1. B35 FeGe, +1.5% equibiaxial strain in (10$\bar{1}$0): r²SCAN mean atomic volume 15.1 Å3/atom; vs lab value: unstrained FeGe (P213): volume 12.89 Å³/atom (diffraction)
2. Rh$_{3}$YZr$_{2}$ in P4/mmm: HSE06 calculated E$_{gap}$ 0.00 eV
3. Cu3VSSe3 in R3m: r²SCAN electron effective mass 1.66 mₑ
4. TiSiO4 in P63mc: GGA-PBEsol calculated min. direct gap 4.094 eV
5. NiTi$_{2}$W in P4/mmm: WC heat of formation -0.22 eV/atom
6. As$_{2}$CaCu$_{2}$Sr in P$\bar{3}$m1: TM (remark: doubtful: it includes the strain energy of another functional's geometry) heat of formation -0.80 eV/atom
7. K2LaBiSe4 in P2/m: vdW-DF3-opt1 heat of formation -1.34 eV/atom
8. CGaMo$_{2}$ MAX phase, (0001) in-plane biaxial strain of +2%, no out-of-plane cell relaxation: HSE06 (remark: without LO-TO splitting) highest-frequency Γ mode without LO–TO splitting 601 cm⁻¹
9. AlGa$_{4}$Sb$_{6}$Sc in P3m1: OFR2 heat of formation -0.23 eV/atom
10. As$_{2}$BIn$_{4}$PSb$_{2}$ in Cm, -2.4% equibiaxial strain in (001): vdW-DF2 mean atomic volume 29.2 Å3/atom
11. CdLi$_{2}$Se$_{4}$Sn in I$\bar{4}$2m: HISS mean atomic volume 25.8 Å3/atom; vs lab value: CdLi2Se4Sn (Pna21): volume 25.80 Å³/atom (293 K, diffraction)
12. NbNi$_{3}$ in Pm$\bar{3}$n: r2SCAN+rVV10 heat of formation -0.20 eV/atom; vs lab value: NbNi3 (Pmmn): formation enthalpy -127.2 kJ/mol (powder, calorimetry)
13. MgCdZn2 in I4/mmm, on the lattice of MgAuZn2: PET-MAD-S 1.6 (machine-learned potential) lowest ω$_{opt}$(Γ) (< 0 if imaginary) 123.0 cm⁻¹
14. hexagonal O$_{3}$W in P6/mmm: LDA heat of formation -2.57 eV/atom; vs lab value: O3W (P21/c): formation enthalpy -201.45 kcal/mol, or -2.1839 eV/atom (298 K, yellow form)
15. CuNi$_{2}$Sn in I4/mmm, +1% equibiaxial strain in (001): SCAN+rVV10 calculated E$_{gap}$ 0.00 eV
16. Cd$_{2}$PbSeTe$_{2}$ in Cm: LDA (remark: doubtful: it relaxed to a cell whose proportions differ from the given one's by over 8%) lowest ω$_{opt}$(Γ) (< 0 if imaginary) 24.51 cm⁻¹